DFT results

chromium tetraphosphide (CrP4) in #15 by vdW-DF-cx -> mean atomic volume 14.7 Å3/atom
inverse spinel NiFe2O4 in Imma by GGA-PBE (remark: the same as without the splitting, since it is a metal in PBE) -> highest zone-centre mode frequency (LO/TO splitting included) 597 1/cm
antimony arsenide (SbAs) in #160 by r²SCAN+D3 -> lattice constant a 4.048 Å, c lattice constant 10.853 Å; vs expt.: a = 4.066, c = 10.889 Å (single crystal, 295 K, single-crystal X-ray diffraction)
iron(II) iodide (FeI2) in #164 by r²SCAN+D3 (remark: D3 may have made this false; in its own antiferromagnetic order) -> magnetization M 0.00 μ_B/atom
indium(III) telluride (In2Te3) in #44 by revTPSS -> calculated minimum direct band gap 0.38 eV; vs expt.: In2Te3 (F-43m): smallest direct gap 1.14 eV (298 K)
CsErZnSe3 in Cmcm by HSE -> enthalpy of formation -1.61 eV/atom
rhodium(III) sulfide (Rh2S3) in #60, on the r2SCAN structure by GLLB-SC -> calculated bandgap energy 0.36 eV; vs expt.: band gap 0.8 eV (300 K, thermal activation)
NaO6ScSe2 in #62, on the r2SCAN structure by r²SCAN with independent particles and HSE06's gap, where absorption reaches 1 per μm (remark: by direct transitions alone, 0.23 eV above the indirect gap) -> calculated opt. band gap 5.61 eV; vs expt.: optical gap 5.5 eV (298 K, UV-vis diffuse reflectance)
inverse spinel magnesium ferrite in #74 by rVV10 (remark: in the model cell's axes, which needn't be the real crystal's) -> C11 242 GPa, C12 98.5 GPa, C13 102 GPa, C33 211 GPa, C44 85.8 GPa, C66 50.7 GPa
MnPS3 in C2/m by GGA-PBEsol -> mean atomic volume 20.2 Å3/atom
pyrite-type ruthenium disulfide in #205 by r²SCAN0 -> calculated bandgap energy 2.91 eV; vs expt.: band gap 1.22 eV (single crystal, optical absorption)
marcasite-type iron diselenide by OFR2 -> lattice constant a 4.758 Å, unit-cell edge length b 5.723 Å, c lattice constant 3.560 Å; vs expt.: a = 4.783, b = 5.777, c = 3.579 Å (50 K, diffraction, on the paper's own axes)
GeLi2PbS4 in #121 by revPBE -> mean atomic volume 22.1 Å3/atom
rutile-type iron(II) fluoride by HSE -> calculated bandgap energy 3.59 eV
cubic vanadium nitride by GGA-PBEsol -> longitudinal acoustic velocity (vL) 9.48 km s⁻¹, S-wave velocity VS 5.17 km s⁻¹, Debye temp. 835 K; vs expt.: Debye temperature 420 K (B1, calorimetric, computed per mole of metal atoms, not per mole of all atoms, low-temperature specific heat)
Nb3Au in Pm-3n by LAK -> spin magnetic moment μS on the niobium atom 0.25 Bohr magnetons
Heusler MnRu2Si in #225 by vdW-DF3-opt2 -> lattice constant a 5.879 Å; vs expt.: a = 5.887 Å (powder)
potassium cyanide (KCN) in #59 by RPBE -> lattice constant a 4.402 Å, unit-cell edge length b 6.487 Å, c lattice constant 5.449 Å; vs expt.: a = 4.192 Å (5 K, neutron powder diffraction, on the paper's own axes)
cesium mercury selenide (Cs2HgSe2) in #55 by MS2 -> calculated bandgap energy 2.32 eV; vs expt.: optical gap 3.0 eV (at an unstated temperature, by diffuse reflectance, on a powder)
jadarite (B3HLiNaO8Si) by vdW-DF-cx -> mean atomic volume 10.0 Å3/atom; vs expt.: volume 9.90 Å³/atom (298 K, diffraction)
fct iron platinum by BEEF-vdW, with its ensemble's spread -> enthalpy of formation -0.24 eV/atom; vs expt.: formation enthalpy -45.9 kJ/mol (give or take 0.02)
HoAu3 in Pmmn by revPBE -> lattice constant a 5.070 Å, unit-cell edge length b 6.242 Å, c lattice constant 5.171 Å; vs expt.: a = 4.966, b = 6.06, c = 5.086 Å (diffraction, on the paper's own axes)
potassium tantalate (KTaO3) in #221 by revPBE+D3 -> enthalpy of formation -2.64 eV/atom; vs expt.: formation enthalpy -1408 kJ/mol, or -2.919 eV/atom (perovskite, powder, calorimetry)
Be4Si2O7(OH)2 in Cmc21 by revTPSS -> lattice constant a 8.767 Å, unit-cell edge length b 15.351 Å, c lattice constant 4.591 Å; vs expt.: a = 8.713, b = 15.268, c = 4.568 Å (diffraction, on the paper's own axes)
TaMn2 in P63/mmc by r²SCAN (remark: in its own antiferromagnetic order) -> magnetization M 0.00 μ_B/atom
pyrite-type ruthenium diselenide by r²SCAN0 -> calculated minimum direct band gap 2.57 eV
delta-tungsten carbide by RPBE -> longitudinal acoustic velocity (vL) 6.96 km s⁻¹, S-wave velocity VS 4.24 km s⁻¹, Debye temp. 631 K; vs expt.: longitudinal speed of sound 6.89 km/s (ultrasonic), transverse speed of sound 4.4 km/s (ceramic, 98.5% dense, sound velocity measurement), Debye temperature 493 K (calorimetric)
CdI2-type GeI2 in P-3m1 by GGA-PBEsol -> mean atomic volume 35.1 Å3/atom; vs expt.: GeI2 (P-6m2): volume 32.94 Å³/atom (diffraction)
rock-salt ZrN in Fm-3m by OFR2 -> mean atomic volume 12.0 Å3/atom; vs expt.: volume 11.99 Å³/atom (diffraction)
fluorite-type lutetium dihydride in #225 by vdW-DF2 -> lattice constant a 5.111 Å; vs expt.: a = 5.034 Å (fluorite, 298 K)
cubic perovskite cesium calcium chloride by GGA-PBEsol -> lattice constant a 5.349 Å; vs expt.: a = 5.396 Å (perovskite)
lithium nitrate (LiNO3) in #167 by B3LYP -> calculated bandgap energy 5.40 eV